Computed values

When Cr2Hf3Mo6Zr (space group #160) is calculated with r²SCAN, the lattice constant a is 5.305 Å, the lattice constant c is 25.38 Å, the density is 10.52 g/cm³ and the mean distance to the nearest neighbour is 2.753 Å.
We ran GGA-PBEsol on rutile iridium(IV) oxide and found that its resistivity times mean free path, ρλ (along c) is 15.45 10⁻¹⁶ Ω m².
When Co2MgMn (space group #123) (-2.25% (001) biaxial strain, out-of-plane dimension fixed) is calculated with PET-OMat-S (machine-learned potential), the energy relative to the unstrained cell is 13.44 meV/atom and the mean in-plane stress, positive in tension is -7.639 GPa.
When NbTiZn2 (space group #123) is calculated with r²SCAN, the resistivity times mean free path, ρλ (in the basal plane) is 8.683 10⁻¹⁶ Ω m² and the resistivity times mean free path, ρλ (along c) is 17.68 10⁻¹⁶ Ω m².
We ran GGA-PBEsol on CHf2Sn MAX phase (+4.5% [1-100]/[0001] shear strain) and found that its lowest optical phonon at the zone centre (negative if imaginary) is 47.87 cm⁻¹.
When C2PV4Zn (space group #187) is calculated with PET-OMAD-S (machine-learned potential), the volume is 11.2 Å³ per atom.
When Ga3AsN2 (space group P3m1) is calculated with PET-OMat-S (machine-learned potential), the volume is 15.2 Å³ per atom.
When Na2Li4PSb (space group Pmm2) is calculated with r²SCAN, the hole mass (harmonic mean over directions) is 0.425 m_e.
We ran GGA-PBEsol on Ca3Mg3Zn2 (space group #189) and found that its lowest optical phonon at the zone centre (negative if imaginary) is 84.93 cm⁻¹.
We ran HSE on Hg3PbSeTe3 (space group #160) (remark: doubtful: the gap is so narrow that the bands may be inverted) and found that its hole mass (harmonic mean over directions) is 0.235 m_e.
We ran HSE on ruthenia (RuO2) (space group #136) (under biaxial strain of -1.5% in the (110) plane) and found that its density of states within about 0.2 eV of the Fermi level is 0.189 states/eV per atom, its energy relative to the unstrained cell is 11.25 meV/atom and its mean in-plane stress, positive in tension is -12.14 GPa.
We ran r²SCAN on Al4CdP4Te (space group #160) (+1% uniaxial deformation along [11-20]) and found that its energy relative to the unstrained cell is 0.775 meV/atom and its uniaxial stress, positive in tension is 1.086 GPa.
When ScTaO4 (space group I41/amd) is calculated with GGA-PBEsol (remark: without LO-TO splitting), the highest zone-center phonon is 942 cm⁻¹.
When Al2N7Sc2Y3 (space group #166) is calculated with EV93, the calculated band gap is 0.38 eV.
When NiO2F2 (space group P-1) is calculated with r2SCAN+rVV10, the lowest optical phonon at the zone centre (negative if imaginary) is 162.8 cm⁻¹.
We ran GGA-PBEsol on BaNiSn2 (space group #166) and found that its density of states within about 0.2 eV of the Fermi level is 0.452 states/eV per atom, its mean Fermi velocity is 5.580 10⁵ m/s, its shear modulus (Hill average) is 31.25 GPa, its Young's modulus (Hill average) is 79.37 GPa, its elastic constant C11 is 112.2 GPa and its elastic constant C12 is 36.63 GPa.
When K2ThBr6 (space group P-31m) (+2% uniaxial strain along [11-20]) is calculated with PET-OMat-S+D3(BJ) (machine-learned potential), the energy relative to the unstrained cell is 0.633 meV/atom and the uniaxial stress, positive in tension is 0.263 GPa.
We ran GGA-PBEsol on Al6As5Sb (space group P3m1) and found that its transverse speed of sound in a polycrystal is 3.119 km/s and its elastic Debye temperature is 358.6 K.
We ran r²SCAN on Rb2KInBr4 (space group P2/m) (-1% uniaxial strain along [001]) and found that its volume is 38.8 Å³ per atom.
When Al6Cu2Pt3Rh (space group #107) (under biaxial strain of -2% in the (001) plane) is calculated with r²SCAN, the strain normal to the (001) plane is 3.181 %.
We ran MACE-MPA-0 (machine-learned potential) on Ga2MgSc (space group #123) (remark: without LO-TO splitting) and found that its highest zone-center phonon is 267 cm⁻¹.
We ran LDA+U on aluminium orthovanadate (AlVO4) (space group #216) and found that its volume is 20.7 Å³ per atom.
When Sc2TaNbO8 (space group C2) is calculated with GGA-PBEsol, the mean electronic relative permittivity is 5.532 and the long-wavelength refractive index (mean over directions) is 2.352.
When CuLiSc2Te4 (space group #121) is calculated with SevenNet-0 (machine-learned potential), the volume is 32.8 Å³ per atom.
We ran GGA-PBEsol on Ga4GeP2Se (space group I-42m) and found that its formation energy is -0.33 eV per atom.
When VW3 (space group #123) is calculated with GGA-PBEsol, the elastic constant C33 is 506.1 GPa, the elastic constant C44 is 127.4 GPa, the Poisson's ratio (Hill average) is 0.302, the longitudinal speed of sound in a polycrystal is 5.360 km/s, the transverse speed of sound in a polycrystal is 2.855 km/s and the elastic Debye temperature is 384.9 K.
We ran PET-MAD-S 1.6+D3(BJ) (machine-learned potential) on Ba2F2Se (space group #139) and found that its volume is 24.1 Å³ per atom.
We ran r²SCAN on hexagonal-diamond germanium (space group #194) (+1% uniaxial deformation along [1-100]) and found that its lattice constant a is 4.023 Å, its lattice constant c is 6.593 Å, its density is 5.251 g/cm³, its mean distance to the nearest neighbour is 2.456 Å, its shortest distance from Ge to its first shell of neighbours is 2.456 Å and its longest distance from Ge to its first shell of neighbours is 2.470 Å. In experiments on Ge (P63/mmc), a = 3.986, c = 6.577 Å (nanostructure, synchrotron X-ray diffraction). In experiments on unstrained Ge (Fd-3m), the density is 5.4 g/cm³ (printed as specific gravity).
We ran r²SCAN on Al2SiO5 (space group Cmcm) and found that its formation energy is -3.10 eV per atom. In the lab, Al2SiO5 (phase not stated) shows a formation enthalpy of -619.5 kcal/mol, or -3.358 eV/atom (298 K).
When FeLaSi2 (space group #12) is calculated with HSE, the volume is 17.7 Å³ per atom.
We ran SCAN on AlGa3N2P2 (space group #8) (remark: doubtful) and found that its hole mass (harmonic mean over directions) is 0.394 m_e.
We ran HSE on BrClLiNa (space group #25) and found that its calculated band gap is 5.55 eV.